At the r²SCAN level, Ir7Hg in Fm-3m (on the lattice of Ir7In) shows a mean NN distance of 2.757 Å and an average distance from the Hg site to its 12 nearest neighbors of 2.757 Å.
At the LDA level, In4Sb in P-3m1 (on the lattice of In4Bi) shows a near-Fermi-level density of states (DOS, window half-width ≈ 0.2 eV) of 0.425 states/eV per atom.
At the PBEsol level, C54-TiSi2 (sheared by +0.75% between the [100] and [001] axes) shows a near-Fermi-level density of states (DOS, window half-width ≈ 0.2 eV) of 0.366 states/eV per atom, an energy difference ΔE with respect to the unstrained lattice of 0.293 meV per atom and a shearing stress of 0.884 GPa.
At the PBEsol level, tetragonal Cu3 Fe1 Zr4 in P4/mmm, no. 123 shows a stiffness matrix element C13 of 120.4 GPa, a stiffness matrix element C33 of 167.8 GPa, a stiffness matrix element C44 of 36.51 GPa, a highest spin moment of any atom of 0.851 Bohr magnetons, a VRH Poisson's ratio of 0.389 and a longitudinal sound velocity vl (polycrystalline) of 4.820 km/s.
According to HSE06, Ge2Sn3C3 in Pm (+1.5% uniaxial strain along [100]) has a near-Fermi-level density of states (DOS, window half-width ≈ 0.2 eV) of 0.024 states/eV per atom.
According to PET-OMat-S (machine-learned potential), tetragonal Co1 Pd3 in I4/mmm, no. 139 has an average volume per atom of 14.4 Å³ per atom.
At the r²SCAN level, LaNi4Si in Cmmm shows an enthalpy of formation of -0.52 eV per atom.
Experiment gives As2S3 (P-1) at ambient pressure a volume of 24.42 Å³/atom (diffraction). At the PET-OMAD-S+D3(BJ) (machine-learned potential) level, anorpiment (As2S3) in P-1, no. 2 (P = 1 GPa) shows an average volume per atom of 20.4 Å³ per atom.
According to r2SCAN+D3(BJ), tetragonal Ba3 Mg4 Na1 in P4/mmm, no. 123 has a near-Fermi-level density of states (DOS, window half-width ≈ 0.2 eV) of 0.851 states/eV per atom.
According to PET-OMat-S (machine-learned potential), cubic Co2 Ge1 V1 in Fm-3m, no. 225 has an average volume per atom of 12.0 Å³ per atom.
According to rVV10, SnTa2Te5Se in Cm has a near-Fermi-level density of states (DOS, window half-width ≈ 0.2 eV) of 0.456 states/eV per atom.
At the PBEsol level, trigonal Pt4 Si5 V1 in P3m1, no. 156 ((0001) in-plane biaxial strain of +0.8%) shows a near-Fermi-level density of states (DOS, window half-width ≈ 0.2 eV) of 0.379 states/eV per atom, an energy difference ΔE with respect to the unstrained lattice of 1.927 meV per atom and a half-trace of the in-plane stress tensor (compression negative) of 2.439 GPa.